Formula & Space group & Functional & Remark & Volume per atom [Å³/atom] & experiment \\
\hline
Zr₃Cu₅ & P4/mmm & MACE-MPA-0 (machine-learned potential) & - & 16.1 & - \\
RhCo₈ & I4/mmm & r2SCAN & - & 11.3 & - \\
CrMn2Si & P4/mmm & r2SCAN & - & 10.7 & - \\
MgHf₂Ni₂ & P4/mbm & r2SCAN+rVV10 & - & 16.5 & - \\
HgZn₂Te₃ & Imm2 & Stillinger-Weber (force field) & - & 30.1 & - \\
AgHgSI & Pmma & optB88-vdW & doubtful: it relaxed to a cell whose proportions differ from the given one's by over 8% & 28.3 & volume = 29.06 Å³/atom (diffraction) \\
LaAg2Al2 & I4/mmm & r2SCAN & - & 21.5 & - \\
Y₃RhIn₂Al₃ & P6̄2m & r2SCAN & - & 21.8 & - \\
Pt₃Zn₂ & R3̄m & PBEsol & - & 14.4 & - \\
CaTi₂In₄ & I4/mmm & HSE03 & - & 22.2 & - \\
Ag₂Cu₃In & Cm & r2SCAN & doubtful: it relaxed to a cell whose proportions differ from the given one's by over 8% & 15.1 & - \\
Sc₄Mn₄Pb₃Si & I4mm & HSE06 & - & 21.2 & - \\